Calculated properties

a (1-12)-oriented Zr6ZnO surface [P-1] was studied in DFT (r2SCAN), where its work function φ equals 3.59 eV.
low-cristobalite gallium phosphate was studied in AFQMC on the volume (with the RPA's size correction), where its equilibrium volume V0 from auxiliary-field QMC equals 13.68 A^3/atom and its relative AFQMC correction to the equilibrium volume equals -2.0 %. Experimentally, it has a volume of 13.89 Å³/atom (diffraction).
Within r2SCAN+U fit to orders, Monte Carlo, barium monoferrite (BaFe2O4) [Cmc21] (transition: Néel) is found to have an antiferromagnetic ordering temperature T_N by total-energy mapping of 724 K. Measurements on it find a Néel temperature of 880 K (orthorhombic).
Within isotropic Eliashberg theory in r2SCAN, BaNb4O6 [P4/mmm] is found to have a Tc obtained from the isotropic Eliashberg equations with the r²SCAN functional of 0.0 K.
Within derived from the RPA on the spins' coupling (on r2SCAN+U's orbitals), CaCrF6 [R-3] (remark: too small to rank the orders) is found to have an energy gain of the best antiparallel spin arrangement over parallel alignment in the random phase approximation of 0.0 meV per magnetic atom.
Within DFT (r2SCAN), Mn2RhC [P63/mmc] is found to have a shear modulus of 96 GPa and a Young modulus of 248 GPa.
Within DFT (r2SCAN), ReMnRh6 [P4/mmm] is found to have a shear modulus of 152 GPa and a Young modulus of 382 GPa.
3R delafossite YCuO2 was studied in r2SCAN+U, where its B0 equals 126 GPa.